Calculated properties

Task: estimate the PET-OMat-S (machine-learned potential) result for TaPd (space group #129) (+2% uniaxial strain along [100]).
Answer: atomic volume 16.7 Å^3/atom

Q: What does PET-OMat-S (machine-learned potential) give for TaCoSi (space group #62)?
A: The atomic volume is 13.3 Å^3/atom.

Task: estimate the DFT (PBEsol) result for Cd4GeSiO8 (space group #10) (+2.4% biaxial strain in the (010) plane, other dimensions held).
Answer: calculated direct band gap 0.480 eV

Task: estimate the PET-OMAD-S (machine-learned potential) result for HfZr3Ti3Ga (space group #156).
Answer: heat of formation -0.09 eV per atom

Task: estimate the MACE-MPA-0 (machine-learned potential) result for CsReCl6 (space group R-3m).
Answer: atomic volume 32.7 Å^3/atom

Task: estimate the r2SCAN meta-GGA result for Ir2Ga2Ge (space group P-3m1).
Answer: ρ_calc 12.43 g/cc, average nearest-neighbor distance 2.530 Å, lattice constant a 4.047 Å, length of lattice vector c 5.616 Å and average distance from the Ir site to its 11 nearest neighbors 2.734 Å

Task: estimate the PET-OMAD-S (machine-learned potential) result for Ta3N5 (space group #63) (-1.5% uniaxial strain along [100]).
Answer: atomic volume 12.6 Å^3/atom
Measurements on unstrained Ta3N5 (Cmcm) find a volume of 12.73 Å³/atom (diffraction).

Q: What does TASK give for C20H10N2 (space group #2) (at 4 GPa)?
A: The hole effective mass (harmonic mean over directions) is 2.041 m0.

Q: What does r2SCAN meta-GGA give for Mo3Ag4Cu (space group P2/m)?
A: The spectral reflectance at 589 nm is 60.52 %, the index of refraction at 589 nm is 3.330, the imaginary refractive index (589 nm) is 3.872, the index of refraction at 193 nm is 1.287 and the imaginary refractive index (193 nm) is 1.976.

Q: What does DFT (PBEsol) give for MoP (space group #194)?
A: The atomic volume is 14.1 Å^3/atom.
Experimentally, MoP (P-6m2) has a volume of 14.35 Å³/atom (diffraction).

Q: What does HSEsol give for tetragonal AgGaS2?
A: The calculated band gap is 2.13 eV.
As measured, it has a band gap of 2.56 eV.

Q: What does HSE06+D3 give for As4Se5 (space group #11)?
A: The average distance from the Se site to its 2 nearest neighbors is 2.385 Å.

Task: estimate the DFT (PBEsol) result for Rh2ZnCoBi8 (space group #139).
Answer: average DOS within approximately ±0.4 eV of the Fermi level 0.529 states/eV per atom

Task: estimate the GLLB-SC result for W2Mo2SSe7 (space group #156) (+1% biaxial strain in the (0001) plane).
Answer: conduction-band effective mass 0.62 m0

Q: What does HSE06 hybrid DFT give for CoPSiO (space group #26)?
A: The net spin moment is 0.50 μB/atom.

Task: estimate the SevenNet-0 (machine-learned potential) result for IrNi3 (space group C2/m).
Answer: G_VRH 67.01 GPa, polycrystalline Young's modulus (Hill) 185.2 GPa, isotropic Poisson ratio (VRH) 0.382, speed of sound (longitudinal, polycrystalline) 5.216 km/s, transverse sound velocity vt of the polycrystalline aggregate 2.279 km/s and Debye characteristic temperature from elastic data 336.1 K

Q: What does r2SCAN meta-GGA give for K4In4Po3Te (space group #8)?
A: The average distance from the K site to its 8 nearest neighbors is 3.685 Å.

Q: What does LAK give for MnNF (space group #31) (at 4 GPa)?
A: The calculated direct band gap is 0.660 eV.

Task: estimate the r2SCAN meta-GGA result for WPd6Ga (space group #123) (-1% biaxial strain in the (100) plane).
Answer: average DOS within approximately ±0.2 eV of the Fermi level 0.650 states/eV per atom, elastic strain energy 2.506 meV atom⁻¹ and mean in-plane stress σ∥ (positive = tensile) -2.796 GPa

Q: What does PET-OMat-S (machine-learned potential) give for Fe3CoN4 (space group #215) (+1% biaxial strain in the (001) plane)?
A: The atomic volume is 9.5 Å^3/atom.

Task: estimate the r2SCAN meta-GGA result for Rh6FeIr (space group P-3m1).
Answer: lattice constant a 5.414 Å, length of lattice vector c 8.662 Å, ρ_calc 13.07 g/cc and average nearest-neighbor distance 2.655 Å

Q: What does DFT (PBEsol) give for BaCrF6 (space group Fm-3m)?
A: The C44 is 4.84 GPa, the largest local spin magnetic moment μ_spin is 1.685 μ_B and the isotropic Poisson ratio (VRH) is 0.348.

Task: estimate the SevenNet-0 (machine-learned potential) result for Fe6CoSi (space group #123).
Answer: atomic volume 11.3 Å^3/atom

Task: estimate the TASK result for UPb2 (space group #65).
Answer: calculated band gap 0.00 eV

Task: estimate the r2SCAN meta-GGA result for MnCo2Sn (space group Fm-3m) (+1.5% biaxial strain in the (111) plane).
Answer: atomic volume 13.5 Å^3/atom
Measurements on unstrained MnCo2Sn (Fm-3m) find a volume of 13.57 Å³/atom (diffraction).

Q: What does DFT (PBEsol) give for GdNi2P2 (space group #139) (+1.6% uniaxial strain along [100])?
A: The atomic volume is 13.9 Å^3/atom.

Q: What does HSE06 hybrid DFT give for SrFeAl2 (space group Cmcm) (remark: not the ground state; doubtful)?
A: The heat of formation is -0.07 eV per atom.

Task: estimate the r2SCAN meta-GGA result for Nb6InGa (space group #200) (-1.2% uniaxial strain along [111]).
Answer: lattice constant a 5.229 Å, ρ_calc 8.618 g/cc, average nearest-neighbor distance 2.634 Å and mean ε_trans 0.500 %

Q: What does DFT (PBEsol) give for Ag2InBiI6 (space group R3) (on the lattice of K2InBiI6)?
A: The calculated direct band gap is 1.702 eV.

Q: What does M05-2X give for RbCrVCl6 (space group #163)?
A: The largest local spin magnetic moment μ_spin is 3.072 μ_B.

Task: estimate the PET-OMat-S (machine-learned potential) result for HgMg5Se4Te2 (space group P3m1) (remark: without LO-TO splitting).
Answer: highest optical phonon frequency at Γ 301 cm^-1

Task: estimate the DFT (PBEsol) result for Cs2NaScCl6 double perovskite (on the lattice of Cs2NaTbCl6).
Answer: bulk modulus K 14 GPa